DFT results

compound	symmetry	system	theory	result	experimental value
CNNbTa	P-6m2	-	r²SCAN	E_f -0.82 eV/atom	-
B2 CuPd	-	-	RPA@r²SCAN	E_f -0.16 eV/atom	formation enthalpy = -25.3 kJ/mol
AgPd2Zn6	P-62m	-	WC	calculated energy gap 0.00 eV	-
Ca2AuBi	Fm-3m	-0.75% biaxial strain in the (001) plane	r²SCANh	cell volume per atom 26.9 Å³ per atom	-